Q: What does DFT (PBEsol) give for Si<sub>4</sub>Ge<sub>3</sub>Sn [Cmm2, no. 35]?
A: The cell volume per atom is 22.6 Å3/atom.

Task: estimate the HSE06 hybrid DFT result for WTiSn<sub>2</sub>Se<sub>8</sub> [C2/m, no. 12] (cell parameters taken from WTiSn<sub>2</sub>S<sub>8</sub>).
Answer: average DOS within approximately ±0.4 eV of the Fermi level 0.310 states/eV per atom

Q: What does WC give for Ni<sub>3</sub>CuO [Pm-3m, no. 221] (remark: without LO-TO splitting)?
A: The maximum zone-center phonon frequency (no LO-TO splitting) is 616 1/cm.

Q: What does PET-OMat-S (machine-learned potential) give for Ca2MgPt4Ge3 [P-4m2] (-1% biaxial strain in the (110) plane)?
A: The energy relative to the unstrained structure is 0.507 meV per atom and the mean biaxial stress (tension positive) is -0.322 GPa.

Task: estimate the rev-vdW-DF2 result for mercury dichloride [Cmc2<sub>1</sub>, no. 36].
Answer: cell volume per atom 28.8 Å3/atom
Experiment gives HgCl2 (Pnma) a volume of 27.37 Å³/atom (diffraction).

Task: estimate the r2SCAN meta-GGA result for GdCuAl<sub>4</sub>Ge<sub>2</sub> [R-3m, no. 166].
Answer: enthalpy of formation -0.41 eV per atom

Task: estimate the HSE06 hybrid DFT result for Pt<sub>2</sub>ZnAl<sub>2</sub> [P-3m1, no. 164] (under an applied pressure of 8 GPa).
Answer: C<sub>33</sub> 327.0 GPa, C<sub>44</sub> 75.09 GPa, Voigt-Reuss-Hill Poisson ratio ν<sub>VRH</sub> 0.335, speed of sound (longitudinal, polycrystalline) 5.115 km/s, polycrystalline shear wave velocity 2.548 km/s and Debye temperature Θ<sub>D</sub> from the average sound velocity 343.0 K

Task: estimate the DFT (PBEsol) result for GdCoAl<sub>4</sub> [Cmcm, no. 63].
Answer: density ρ 5.309 g/cm³, mean nearest-neighbor separation 2.527 Å, unit-cell edge length a 4.036 Å, b 15.47 Å, c 6.493 Å and Gd-site bond length averaged over the 15 nearest neighbours 3.146 Å

Task: estimate the HSEsol result for La<sub>2</sub>AsN [P4/mmm, no. 123] (under uniaxial strain of +2.4% in the [110] direction) (remark: doubtful: the gap is so narrow that the bands may be crossed or inverted).
Answer: calculated band gap E<sub>g</sub> 0.09 eV

Task: estimate the rMS-RPBEl result for Mn<sub>2</sub>V<sub>2</sub>Cr<sub>3</sub>Ru [Pmmm, no. 47] (remark: doubtful).
Answer: cell volume per atom 13.0 Å3/atom

Task: estimate the DFT-LDA result for Mg<sub>2</sub>LaBiO<sub>6</sub> [R3, no. 146].
Answer: electron effective mass 0.46 m_0

Q: What does DFT-LDA give for VFeNi<sub>2</sub> [P4/mmm, no. 123] (remark: doubtful)?
A: The net spin moment is 0.21 μB/atom.

Q: What does r2SCAN meta-GGA give for W<sub>2</sub>Si<sub>3</sub>Ge [Amm2, no. 38] (under uniaxial strain of -1.2% in the [100] direction)?
A: The average DOS within approximately ±0.2 eV of the Fermi level is 0.085 states/eV per atom, the energy relative to the unstrained structure is 3.031 meV per atom and the uniaxial stress (+ tensile, − compressive) is -5.697 GPa.

Q: What does DFT (PBEsol) give for CsBrF<sub>2</sub> [P6<sub>3</sub>/mmc, no. 194]?
A: The enthalpy of formation is -1.87 eV per atom.

Task: estimate the PBEsol+SOC result for NbFe<sub>4</sub>Rh [F-43m, no. 216] (two-up, two-down spin sequence).
Answer: net spin moment 0.00 μB/atom

Q: What does DFT (PBEsol) give for Y<sub>2</sub>MoCo<sub>2</sub> [Immm, no. 71]?
A: The average DOS within approximately ±0.2 eV of the Fermi level is 0.875 states/eV per atom.

Q: What does rVV10 give for CH7N7O4 [Pc] (+1.5% biaxial strain in the (001) plane) (remark: doubtful)?
A: The electron effective mass is 6.90 m_0.

Task: estimate the PET-OMAD-S (machine-learned potential) result for hafnium mononitride [P6<sub>3</sub>/mmc, no. 194].
Answer: cell volume per atom 11.3 Å3/atom
Experimentally, HfN (Fm-3m) has a volume of 11.53 Å³/atom (diffraction).

Task: estimate the MACE-MPA-0 (machine-learned potential) result for rock-salt ZrN [Fm-3m].
Answer: speed of sound (longitudinal, polycrystalline) 7.667 km/s, polycrystalline shear wave velocity 4.220 km/s and Debye temperature Θ<sub>D</sub> from the average sound velocity 607.6 K
When it is measured, the Debye temperature is 515 K (B1, calorimetric, computed per mole of metal atoms only, low-temperature specific heat).

Q: What does r2SCAN meta-GGA give for Fe<sub>4</sub>CoPd<sub>2</sub>Ni [I4/mmm, no. 139]?
A: The net spin moment is 1.90 μB/atom.

Q: What does WC give for Au<sub>8</sub>Zn<sub>2</sub>Cd [C2/m, no. 12]?
A: The average DOS within approximately ±0.4 eV of the Fermi level is 0.253 states/eV per atom.

Q: What does PET-OMat-S (machine-learned potential) give for chalcopyrite copper gallium ditelluride (uniaxial ε_[100] = +3%, ε<sub>⊥</sub> = 0)?
A: The energy relative to the unstrained structure is 5.135 meV per atom and the uniaxial stress (+ tensile, − compressive) is 1.921 GPa.

Q: What does HSE12s give for UAs2 [Pnma]?
A: The average DOS within approximately ±0.4 eV of the Fermi level is 0.111 states/eV per atom, the spin polarisation of the electronic states near the Fermi level is 23.47 % and the maximum spin magnetic moment on a single atom is 1.911 μB.
Measurements on UAs2 (P4/nmm) find an ordered moment of 1.61 μB (for U, neutron diffraction).

Task: estimate the DFT-LDA result for CH3N3O2S [P-1] (+3% uniaxial strain along [001], other dimensions held).
Answer: harmonic average of the effective mass of holes over crystal directions 5.266 m_0

Q: What does PET-MAD-S 1.6 (machine-learned potential) give for Ga<sub>5</sub>BN<sub>5</sub>P [Cm, no. 8]?
A: The cell volume per atom is 11.6 Å3/atom.

Task: estimate the PBEsol+D3 result for C24H22N2O4 [P-1] (at 1.5 GPa).
Answer: electron effective mass 1.23 m_0

Q: What does rVV10 give for carbon disulphide [P4<sub>2</sub>/mnm, no. 136] (remark: doubtful)?
A: The harmonic average of the effective mass of holes over crystal directions is 1.055 m_0.

Task: estimate the rev-vdW-DF2 result for FeV<sub>2</sub>S<sub>6</sub> [C2/m, no. 12] (under uniaxial strain of +1% in the [010] direction).
Answer: average DOS within approximately ±0.2 eV of the Fermi level 0.388 states/eV per atom, energy relative to the unstrained structure 0.790 meV per atom and uniaxial stress (+ tensile, − compressive) 1.507 GPa

Task: estimate the r2SCAN meta-GGA result for ScNiO<sub>3</sub> [Pnma, no. 62] (remark: doubtful: the cells may be in different spin or electronic states, so their differences needn't come from the stated change).
Answer: enthalpy of formation -2.47 eV per atom

Q: What does DFT (PBEsol) give for KBaP [F-43m, no. 216] (-2.4% isotropic strain within the (110) plane)?
A: The cell volume per atom is 34.9 Å3/atom.

Q: What does DFT (PBEsol) give for Sc5AsO4 [Immm]?
A: The Debye temperature Θ<sub>D</sub> from the average sound velocity is 571.6 K.

Q: What does MACE-MPA-0 (machine-learned potential) give for La<sub>6</sub>Sb<sub>3</sub>PSe<sub>2</sub> [C2/m, no. 12] (cell parameters taken from La<sub>6</sub>As<sub>3</sub>PSe<sub>2</sub>)?
A: The shear modulus (VRH average) is 39.01 GPa, the VRH-averaged elastic modulus E is 101.3 GPa, the Voigt-Reuss-Hill Poisson ratio ν<sub>VRH</sub> is 0.298, the speed of sound (longitudinal, polycrystalline) is 4.520 km/s, the polycrystalline shear wave velocity is 2.424 km/s and the Debye temperature Θ<sub>D</sub> from the average sound velocity is 262.5 K.